DFT results

Calculations on Mg₂Sn₅Te₈ (P3̄m1, trigonal) with DFT-r2SCAN yield a mean atomic volume of 33 Å³ per atom.

With an estimate of Ce³⁺'s light (r2SCAN+U ΔSCF and a learned potential's force constants, scaled to measurement), we obtain for Ca₃Al₂Hf₂SiO₁₂ (I4₁/acd, tetragonal) a predicted energy of the 5d–4f luminescence of Ce³⁺ of 2.70 eV.

Calculations on KPt₃In₅Ga (P3̄m1, trigonal) with r2SCAN+rVV10 yield a mean atomic volume of 25 Å³ per atom.

With DFT-r2SCAN, we obtain for NaRh₃GeO₈ (R3̄m, rhombohedral) a formation energy per atom of -1.2 eV per atom.

With DFT-r2SCAN, we obtain for Zr₂Re₇N₁₄ (Amm2, orthorhombic) a modulus of rigidity of 111 GPa and a Young modulus of 287 GPa.

With DFT-r2SCAN, we obtain for Li₄HgGe₂O₇ (Cc, monoclinic) a crystal density of 5.04 g/cm3, a decomposition energy (negative if stable) of 29 meV atom⁻¹ and a cohesive energy of the solid of 4.32 eV per atom.

Calculations on BaSi₂B₂O₈ (Pnma, orthorhombic) with DFT-r2SCAN yield a magnetization M of 0.0 μ_B/atom.

With DFT-r2SCAN, we obtain for KBa₄O₄ (I4/m, tetragonal) a bulk modulus K of 46 GPa.

Calculations on PrCuO₂ (P6₃/mmc, hexagonal) with DFT-r2SCAN yield a crystal density of 5.55 g/cm3 and a decomposition energy (negative if stable) of 34 meV atom⁻¹.

With DFT-r2SCAN, we obtain for Bi₂MgCdZnBr₁₂ (P312, trigonal) a bulk modulus K of 11 GPa.

With r2SCAN+rVV10, we obtain for HgIn₂Te₂ (P2₁/m, monoclinic) a calculated band-gap energy of 0.0 eV.

With RPBE, we obtain for the (100) surface of PdPt2Ag12Au21 (Pmmm) a surface energy of 0.7 J/m2.

With r2SCAN+rVV10, we obtain for (SF₆)(F₂) (Cmcm, orthorhombic) a formation energy per atom of -1.5 eV per atom.

In the lab, SrNb2O6 (P21/c) shows a band gap of 4.18 eV (powder, UV-vis diffuse reflectance absorption edge). In the lab, SrNb2O6 (monoclinic, P21/c) shows a density of 5.11 g/cm³ (298 K). With DFT-HSE06, we obtain for SrNb₂O₆ (Pbcn, orthorhombic) a calculated E_g^dir of 5.48 eV, a crystal density of 5.07 g/cm3 and a decomposition energy (negative if stable) of 10 meV atom⁻¹.

Calculations on KInO₂ (R3̄m, rhombohedral) with DFT-r2SCAN yield a magnetization M of 0.0 μ_B/atom.

With DFT-r2SCAN, we obtain for SrMgB₂O₅ (P1, triclinic) a calculated band-gap energy of 6.0 eV.